DFT results

DFT-r2SCAN run on Ca2AuCuP2 (P-6m2), +1% biaxial strain in the (10-10) plane finished: lowest zone-center optical phonon frequency (negative if imaginary) = 73.24 cm⁻¹
HSE06+D3 run on tetragonal BCl (P42/nmc, no. 137), at a pressure of 2 GPa finished: relative volume change = -17.96 %
DFT-PBEsol run on Ca2MgGa3 (R-3m), on the lattice of Ca2MgAl3 finished: resistivity ρ at 300 K = 17.4 micro-ohm cm
vdW-DF3-opt2 run on tetragonal ordered Ni2Ge0.5Si0.5 (P4mm, no. 99) finished: near-Fermi-level density of states (DOS, window half-width ≈ 0.2 eV) = 0.253 states/eV per atom
DFT-HSE06 run on monoclinic cesium lithium palladium oxide CsLiPdO2 (C2/m, no. 12) finished: me* = 0.62 m_e
DFT-r2SCAN run on orthorhombic barium magnesium cadmium germanide Ba2MgCd3Ge4 (C222, no. 21), biaxially strained by +1% in the (001) plane (remark: doubtful) finished: near-Fermi-level density of states (DOS, window half-width ≈ 0.2 eV) = 0.304 states/eV per atom
optPBE-vdW run on Ag2SnSTe2 (Cmc21) finished: Debye characteristic temperature from elastic data = 144.7 K
SOGGA11 run on tetragonal ZrTaAu intermetallic (P4/nmm, no. 129) finished: V/N = 19.5 Å³ per atom
DFT-PBEsol run on LaAuZn2Si (Imm2) finished: speed of sound (longitudinal, polycrystalline) = 4.380 km/s, speed of sound (shear waves, polycrystal) = 2.377 km/s, Debye characteristic temperature from elastic data = 296.9 K
DFT-HSE06 run on cubic strontium gold phosphide Sr2AuP (Fm-3m, no. 225) finished: computed smallest valence-to-conduction band gap at the same k-point = 1.321 eV
DFT-r2SCAN run on rhombohedral lanthanum gallate finished: V/N = 11.8 Å³ per atom; vs expt.: volume 11.91 Å³/atom (diffraction)
MACE-MPA-0 (machine-learned potential) run on tetragonal TiRhCu2 intermetallic (I4/mmm, no. 139) finished: C44 = 116.8 GPa, Poisson's ratio (Voigt–Reuss–Hill average) = 0.335, speed of sound (longitudinal, polycrystalline) = 5.729 km/s, speed of sound (shear waves, polycrystal) = 2.852 km/s, Debye characteristic temperature from elastic data = 401.1 K
DFT-r2SCAN run on monoclinic TaIr5 intermetallic (C2/m, no. 12), at the lattice parameters of TaPt5 finished: near-Fermi-level density of states (DOS, window half-width ≈ 0.2 eV) = 0.875 states/eV per atom
DFT-PBEsol run on GaAl3N3As (Cm), at 2 GPa finished: lowest zone-center optical phonon frequency (negative if imaginary) = 98.22 cm⁻¹
MS2 run on rhombohedral CoIr3Sb4Se3Te (R3, no. 146) finished: me* = 0.46 m_e
DFT-r2SCAN run on orthorhombic silver aluminum oxide (Pna21, no. 33), under +1.2% shear between [001] and [010] finished: computed VBM–CBM gap = 1.27 eV; vs expt.: unstrained AgAlO2 (Pna21): band gap 2.95 eV (powder)
DFT-r2SCAN run on Pb3SnO6 (R-3) finished: V/N = 14.4 Å³ per atom
vdW-DF3-opt1 run on BeO (F-43m), at 8 GPa finished: V/N = 6.6 Å³ per atom; vs expt.: BeO (P63mc) at ambient pressure: volume 6.90 Å³/atom (diffraction)
DFT-PBEsol run on orthorhombic zirconium hafnium nitride Zr2HfN3 (Immm, no. 71) finished: computed VBM–CBM gap = 0.00 eV
DFT-PBEsol run on trigonal cesium thallium telluride CsTlTe (P3m1, no. 156) finished: me* = 0.89 m_e
DFT-r2SCAN run on VSb4 (C2/c) (remark: doubtful: it relaxed to a cell whose proportions differ from the given one's by over 8%) finished: speed of sound (longitudinal, polycrystalline) = 3.816 km/s, speed of sound (shear waves, polycrystal) = 2.231 km/s, Debye characteristic temperature from elastic data = 240.1 K
rVV10 run on monoclinic BrI2Sc (C2/m, no. 12), at a pressure of 3 GPa finished: V/N = 31.6 Å³ per atom
DFT-PBEsol run on LaPbSbO6 (P312), at 15 GPa finished: lowest zone-center optical phonon frequency (negative if imaginary) = -49.70 cm⁻¹, relative permittivity εr (electronic contribution, averaged over directions) = 4.450, orientationally averaged refractive index in the long-wavelength limit = 2.110, refractive index difference ne − no = -0.146
SevenNet-l3i5 (machine-learned potential) run on Ti2FeIr2PdAl2 (P-4m2), +2% biaxial strain in the (001) plane finished: E_strain = 3.622 meV atom⁻¹, mean in-plane stress σ∥ (positive = tensile) = 2.333 GPa